Calculated properties

Task: estimate the WC result for hexagonal GeO<sub>2</sub> ([1-100] axis strained by +1.5%, remaining dimensions unchanged).
Answer: mean electron effective mass 0.41 electron masses

Task: estimate the BLYP result for IrNi<sub>3</sub>GeSi<sub>3</sub> (space group Pm, no. 6).
Answer: density of states within about 0.2 eV of the Fermi level 0.313 states/eV per atom

Q: What does DFT-PBEsol give for GeSi<sub>2</sub>N<sub>4</sub> (space group R3m, no. 160) ((11-20) in-plane biaxial strain of +3.6%)?
A: The calculated band gap is 2.1 eV.

Task: estimate the SevenNet-0 (machine-learned potential) result for Pb<sub>2</sub>TiNbO<sub>6</sub> (space group P4/mmm, no. 123).
Answer: volume 13 Å³ per atom

Task: estimate the PBE+D3(BJ) result for LaAgSeTe (space group R3m, no. 160).
Answer: lattice constant a 4.574 Å, lattice constant c 18.22 Å, density 6.842 g/cm³ and mean distance to the nearest neighbour 2.883 Å

Task: estimate the MACE-MPA-0 (machine-learned potential) result for LaPd<sub>3</sub> (space group Pm-3m, no. 221) (using the ScPd<sub>3</sub> cell parameters).
Answer: lowest optical phonon at the zone centre (negative if imaginary) 117.0 cm⁻¹

Q: What does DFT-PBE give for InGa3Al2As6 (space group C2)?
A: The calculated smallest direct gap is 0.528 eV.

Q: What does PET-MAD-S 1.6 (machine-learned potential) give for ordered Ga<sub>0.5</sub>Al<sub>0.5</sub>As (space group Pmn2<sub>1</sub>, no. 31)?
A: The elastic Debye temperature is 348.0 K.

Task: estimate the DFT-PBE result for VWMoSi<sub>6</sub> (space group Fmm2, no. 42) ([100], [010] shear strain component = +4.5%).
Answer: calculated band gap 0.0 eV

Q: What does PBE+D3(BJ) give for CdI2-type MgBr<sub>2</sub> ((0001) in-plane biaxial strain of +1%)?
A: The static dielectric constant is 6.

Task: estimate the DFT-HSE06 result for W3VS5Se3 (space group P3m1).
Answer: net magnetic moment 0.1 μB per atom

Q: What does DFT-r2SCAN give for VTiSi (space group F-43m, no. 216)?
A: The net magnetic moment is 1.5 μB per atom.

Q: What does DFT-r2SCAN give for fluorite-type AuAl<sub>2</sub>?
A: The volume is 18 Å³ per atom.
Experiment gives it a volume of 18.00 Å³/atom (diffraction).

Q: What does DFT-r2SCAN give for ordered K<sub>0.5</sub>Na<sub>1.5</sub>Ga<sub>3</sub> (space group I4mm, no. 107) (4.5 GPa)?
A: The lattice constant a is 5.791 Å, the lattice constant c is 12.89 Å, the density is 4.044 g/cm³, the mean distance to the nearest neighbour is 2.661 Å, the shortest distance from Na to its first shell of neighbours is 2.850 Å and the longest distance from Na to its first shell of neighbours is 3.491 Å.

Q: What does rev-vdW-DF2 give for MoVP2I2 (space group P-6m2) (at 1.5 GPa) (remark: doubtful)?
A: The net magnetic moment is 0.3 μB per atom.

Task: estimate the vdW-DF-cx result for ordered Ga<sub>0.5</sub>Al<sub>0.5</sub>P (space group Cm, no. 8).
Answer: volume 21 Å³ per atom

Task: estimate the HSE06@PBE result for hafnium zirconium tin oxide (HfZrSnO6) (space group P3m1, no. 156) (at p = 5 GPa).
Answer: calculated smallest direct gap 4.790 eV

Q: What does LAK give for AgH<sub>4</sub>GaO<sub>4</sub> (space group P2/m, no. 10)?
A: The hole mass (harmonic mean over directions) is 2.622 m_e.

Q: What does PET-OMat-S (machine-learned potential) give for W3MoSe8 (space group Pm) (remark: doubtful: it includes the strain energy of another functional's geometry)?
A: The formation energy is -0.5 eV per atom.

Task: estimate the PET-OMat-S (machine-learned potential) result for AgNiAsI (space group R3m, no. 160).
Answer: shear modulus (Hill average) 13.28 GPa, Young's modulus (Hill average) 36.92 GPa, elastic constant C11 76.10 GPa, elastic constant C12 36.21 GPa, elastic constant C13 45.70 GPa and elastic constant C33 105.3 GPa

Q: What does rVV10 give for LiHg2 (space group P6/mmm)?
A: The volume is 23 Å³ per atom.

Q: What does DFT-PBE give for ordered IrAuGa<sub>1.5</sub>Al<sub>1.5</sub> (space group Pm, no. 6) (ε_[001] = +0.8%, uniaxial)?
A: The density of states within about 0.2 eV of the Fermi level is 0.210 states/eV per atom.

Task: estimate the PBE+D3(BJ) result for Zr<sub>3</sub>S<sub>2</sub>Se<sub>4</sub> (space group C2/m, no. 12).
Answer: density 5.106 g/cm³, mean distance to the nearest neighbour 2.611 Å, lattice constant a 6.412 Å, lattice constant b 11.10 Å, lattice constant c 5.971 Å and β of the conventional cell 90.50 °

Task: estimate the DFT-PBEsol result for an isolated sheet of WSTe (remark: doubtful).
Answer: ionization potential 4.4 eV